First-principles data

[GGA-PBE] FeB-type hafnium monosilicide: length of lattice vector a = 6.910 angstrom, b-axis lattice constant = 3.799 angstrom, c-axis length = 5.253 angstrom, density ρ = 9.951 g/cm3, mean NN distance = 2.595 angstrom, shortest interatomic distance = 2.477 angstrom; vs measured: a = 6.889, b = 3.772, c = 5.223 Å (diffraction, on the paper's own axes), density = 10.27 g/cm³ (FeB type)
[PBE+D3(BJ)] Bi₂Te₃ (bismuth telluride) [No. 166], Cl incorporated on the Te sublattice (Cl_Te) (3-fold site), substitution level 1/21: length of lattice vector a = 4.421 angstrom, c-axis length = 29.81 angstrom, average nearest-neighbor distance at the 3-coordinate dopant site = 2.997 angstrom, volume change per atom = 0.005 %
[GGA-PBEsol] NaLiTaNbO6 [R3], Pb substituting for Li, 1 in 4: length of lattice vector a = 5.468 angstrom, c-axis length = 13.71 angstrom, average nearest-neighbor distance at the 6-coordinate dopant site = 2.559 angstrom, volume change per atom = 4.333 %
[r2SCAN meta-GGA] wurtzite magnesium oxide: length of lattice vector a = 3.289 angstrom, c-axis length = 5.034 angstrom